First-principles data

LaAsO3 (P21/m), (001) surface, 6.1 Å film
functional: PBEsol
remark: doubtful: it includes the strain energy of another functional's geometry
specific surface energy: 0.51 J/m^2

CrF3 (10-10) (R-3c), 7.1-Å-thick slab
functional: AM05
remark: doubtful: it includes the strain energy of another functional's geometry
specific surface energy: 1.05 J/m^2

γ-InSe (R3m), sheet, 3 layers
functional: LDA
computed energy gap: 0.58 eV
observed: InSe (rhombohedral gamma, R3m): band gap = 1.34 eV (few layers, 12 nm, photoluminescence)

Al2Ga2P3Sb (P3m1)
functional: PBEsol
mean atomic volume: 22.3 Å^3/atom

CuAu-I ordered In0.5Ga0.5As (P-4m2)
functional: r2SCAN
a-axis lattice constant: 4.154 angstrom
c: 5.918 angstrom

PdPt3Si2 (C222), neutral Pt vacancy (site 3 of 3), 24-atom supercell
functional: PBE
remark: doubtful: the result may have an error that comes from the set-up or the analysis
mean radial shift ⟨Δr⟩ of the defect's first neighbours (negative if inward): -0.029 angstrom

AlInN3Sc (P3m1), neutral Al vacancy, 24-atom supercell
functional: HSEsol
remark: doubtful: the moment doesn't fit the electron count, so bands are partly filled on this k-mesh
computed maximum gap around the Fermi energy: 1.560 eV
computed electronic gap between occupied and empty levels: 0.000 eV
total magnetic moment per cell: 2.249 μB
largest atomic spin magnetic moment: 0.429 μB

HfTiS2Se2 (P2/m), neutral Ti interstitial, 24-atom cell, from the pure elements
functional: PBE+D3(BJ)
ΔEf: -2.04 eV